AgBC4P2N2 (Cmm2)
functional: HSE06
calculated band gap: 4.44 eV

Ag2TeS3 (Cc)
functional: HSE06
calculated band gap: 2.50 eV

V4NiGa (Cmmm)
functional: WC
calculated band gap: 0.00 eV

NiVO4 (C2/c), (110) surface, 4.5 Å film
functional: HSE06
calculated band gap: 1.78 eV

WMoRhCo5 (Amm2)
functional: r2SCAN
calculated band gap: 0.00 eV

NaZn2InS4 (Cm)
functional: HSE06
calculated band gap: 2.50 eV

Ga2STe2 (Cm)
functional: HSE06
calculated band gap: 2.42 eV

2H-tungsten disulfide
functional: rev-vdW-DF2
calculated band gap: 0.96 eV
experiment: band gap = 1.4 eV (bulk, indirect)

In2AlP2As (P1)
functional: r2SCAN
calculated band gap: 1.39 eV

NbRhPt3, (001)-oriented film, about 8 Å thick ({110} on the underlying tetragonal axes), with V for the outermost Nb
functional: HSE06
calculated band gap: 0.00 eV

EuF3 (Pnma)
functional: r2SCAN
calculated band gap: 0.76 eV

Sc2RuZn2 (I4/mmm), (110) facet, 6.8 Å film
functional: r2SCAN
calculated band gap: 0.00 eV

BaGeAs, (11-20)-oriented film, about 9 Å thick, with P for the outermost As
functional: HSE06
calculated band gap: 0.00 eV

Mg2Si (magnesium silicide) (Pnma), (001) facet, 8.0 Å film
functional: HSE06
calculated band gap: 0.00 eV
experiment: bulk Mg2Si (Fm-3m): band gap = 0.78 eV (optical indirect gap)

Ga3AlNP3 (Cm)
functional: PBEsol
calculated band gap: 0.00 eV

ScInMnSe3 (Cmcm), (110) facet, 7.4 Å film
functional: HSE06
remark: not the ground state; doubtful
calculated band gap: 1.00 eV